First-principles data

Formula, Space group, Case, Method, Remark, Result, experiment
aluminum molybdenum oxide (Al6MoO12), R-3, +2.25% shear strain between [11-20] and [1-100], r²SCAN, -, average nearest-neighbor distance ⟨dNN⟩ 1.863 Å; shortest O–X distance (X in the first shell) 1.826 Å; longest O–neighbour distance in the first coordination sphere 2.033 Å, -
δ-Ni2Al3, -, -, GGA-PBE, -, ΔEf -0.60 eV/atom, formation enthalpy = -67.5 kcal/mol (298 K)
HfWS3Se, -, "sheet, on the lattice of WMoS3Se", DFT-LDA, doubtful, E_vac − EF 6.08 eV, -
Bi4As, I4/mmm, -, MACE-MPA-0 (machine-learned potential), doubtful: it relaxed to a cell whose proportions differ from the given one's by over 8%, ΔEf 0.15 eV/atom, -
Cd2SeTe, R3m, -, PET-MAD-S 1.6+D3(BJ) (machine-learned potential), -, ΔEf -0.62 eV/atom, -
CdZnS2, R3m, -1% biaxial strain in the (10-10) plane, PET-OMat-S (machine-learned potential), without LO-TO splitting, highest Γ-point phonon frequency 316 cm^-1, -
platinum sulfide (PtS2), -, "sheet, on the lattice of PtSe2", HSE, -, computed minimum direct band gap 2.211 eV, -
SiGe, I212121, -, GGA-PBEsol, -, lowest q = 0 optical phonon frequency ν_opt (minus sign if imaginary) 93.88 cm^-1, -
ytterbium manganese antimonide (YbMn2Sb2), P-3m1, -, GGA-PBEsol, -, volume per atom 23.7 Å³/atom, volume = 26.35 Å³/atom (diffraction)
stannite-type GaZn2CuS4, -, -1.5% uniaxial strain along [001], r²SCANh, -, computed minimum direct band gap 2.549 eV, -
TbNiGa intermetallic, Pnma, -, GGA-PBE, -, ΔEf -0.63 eV/atom, -
Li8GeO6, P63cm, +4.5% uniaxial strain along [1-100], r²SCAN, -, CBM effective mass 0.61 m_0, -
Ca2Cs2Cl5Br, Cmmm, -, PET-MAD-S 1.6+D3(BJ) (machine-learned potential), -, volume per atom 31.9 Å³/atom, -
GdOBr, P4/nmm, -2% biaxial strain in the (001) plane, SevenNet-l3i5+D3(BJ) (machine-learned potential), -, energy relative to the unstrained structure 5.610 meV atom⁻¹; mean in-plane normal stress in the tension-positive convention -2.339 GPa, -
PdPtSn8 intermetallic, C222, +1.5% uniaxial strain along [100], GGA-PBEsol, -, "density of states within about 0.2 eV of the Fermi energy 0.379 states/eV per atom; energy relative to the unstrained structure 1.450 meV atom⁻¹; uniaxial stress (+ tensile, − compressive) 1.313 GPa", -
wurtzite CdSe, P63mc, -, GGA-PBEsol, -, volume per atom 28.1 Å³/atom, volume = 28.05 Å³/atom (diffraction)